Computed values

When a slab model of the (100) surface of VO2 (about 11 Å thick, with selenium in place of the outermost oxygen) is calculated with vdW-DF2, the work function is 5.4 eV. When the Si5CGe4(100) surface (Imm2) (7.5 Å slab) is calculated with DFT-PBE (remark: doubtful: it includes the strain energy of another functional's geometry), the surface energy is 1.0 J/m². We ran DFT-PBEsol on the SnC(10-10) surface (P63mc) (H-capped slab of thickness 6.2 Å) and found that its distance between the film's outermost nuclei other than H is 5.110 Å and its shortest distance between two atoms other than H is 2.158 Å. We ran DFT (r2SCAN) on InAlCo2Zr12Sb2 (P-6) and found that its density of states within about 0.4 eV of the Fermi level is 0.859 states/eV per atom. We ran PET-MAD-S 1.6 (machine-learned potential) on Au3Li2Rb (P-3m1) and found that its volume is 23 Å³ per atom. We ran DFT-PBE on Sn3Ge3Si4 (R3m) (remark: doubtful: it includes the strain energy of another functional's geometry) and found that its formation energy is 0.1 eV per atom. We ran rev-vdW-DF2 on the In2Sc3N5(010) surface (Immm) (9.1 Å slab) (remark: doubtful: it includes the strain energy of another functional's geometry) and found that its surface energy is 1.2 J/m². When the (001) surface of Cr3Se4 (C2/m) (11.2 Å film) is calculated with DFT (r2SCAN), the net magnetic moment is 1.4 μB per atom. We ran DFT-PBEsol on Pb substituting for Ga in GaAl2N3 (Cmc21) (1 in 4) and found that its lattice constant a is 3.175 Å, its lattice constant b is 16.61 Å, its lattice constant c is 5.141 Å, its mean distance from the doped site to its 4 nearest neighbours is 2.223 Å and its change in volume per atom is 4.986 %. We ran DFT (r2SCAN) on the AlIn2As3(100) surface (I-4m2) (10.5 Å slab) and found that its mean distance to the nearest neighbour is 2.540 Å, its distance between the film's outermost nuclei is 9.055 Å and its shortest distance between two atoms is 2.425 Å. We ran DFT-PBE on the Mo2Ti2CN(100) surface (I-4m2) (8.5 Å slab) and found that its density of states within about 0.2 eV of the Fermi level is 0.754 states/eV per atom. When the Cu2SrAs2(101) surface (I4/mmm) (3.9 Å slab) is calculated with RPBE, the work function is 4.5 eV. When the (101) surface of L10 NiFe (P4/mmm) (8.1 Å film) is calculated with DFT-PBEsol, the surface energy is 2.5 J/m². When the (100) surface of Ti2GaSeS2 (C2) (10.6 Å film) is calculated with DFT-PBEsol, the surface energy is 0.5 J/m². When the (100) surface of MgNb2O6 (P-421m) (7.1 Å film) is calculated with DFT-PBE, the computed band gap is 2.9 eV. As measured, bulk MgNb2O6 (Pbcn) has an optical gap of 4.2 eV (single crystal, 15 K, optical absorption edge). When Ti4GaAlC2 (P-6m2) is calculated with DFT-PBEsol, the density of states within about 0.4 eV of the Fermi level is 0.385 states/eV per atom.